Computed values

Q: What does revTPSS give for Lu3NbO7 (Cmcm) (remark: doubtful)?
A: The effective mass of electrons is 1.65 m_0.

Task: estimate the PET-OMat-S (machine-learned potential) result for ferruccite (sodium borofluoride) (Cmcm) (+2% biaxial strain parallel to (001)).
Answer: E_strained − E_unstrained 1.451 meV atom⁻¹ and mean in-plane normal stress in the tension-positive convention 0.863 GPa

Q: What does DFT-PBEsol give for zinc-blende scandium(III) nitride (F4̄3m) (remark: without LO-TO splitting)?
A: The maximum zone-center phonon frequency (no LO-TO splitting) is 502 cm-1.
Measurements on ScN (Fm-3m) find a highest zone-centre phonon of 340.7 cm⁻¹ (film, spectroscopic ellipsometry).

Q: What does DFT-PBE give for cubic thallium hexachlorostannate (Fm3̄m)?
A: The effective mass of electrons is 0.55 m_0.

Task: estimate the RPBE result for AuCuSn2 (R3) (-1% biaxial strain in the (0001) plane).
Answer: electronic density of states near the Fermi level (within about 0.4 eV) 0.377 states/eV per atom, E_strained − E_unstrained 1.579 meV atom⁻¹ and mean in-plane normal stress in the tension-positive convention -1.155 GPa

Q: What does GW (G0W0 from PBE) give for orthorhombic zirconium titanate (Cmmm)?
A: The calculated energy gap is 3.41 eV.
Measurements on ZrTiO4 (alloy, Pbcn) find a band gap of 3.65 eV (diffuse reflectance at room temperature).

Q: What does DFT-PBEsol give for orthorhombic BiAlPAs (Pmm2)?
A: The V/N is 27.1 Å^3/atom.

Task: estimate the PET-OMat-S (machine-learned potential) result for rhombohedral lead iron zirconium oxide PbFe₂ZrO₆ (R3).
Answer: modulus of rigidity (Hill average) 53.19 GPa, VRH Young's modulus 140.6 GPa, stiffness matrix element C11 245.8 GPa, stiffness matrix element C12 122.6 GPa, stiffness matrix element C13 74.43 GPa and stiffness matrix element C33 177.4 GPa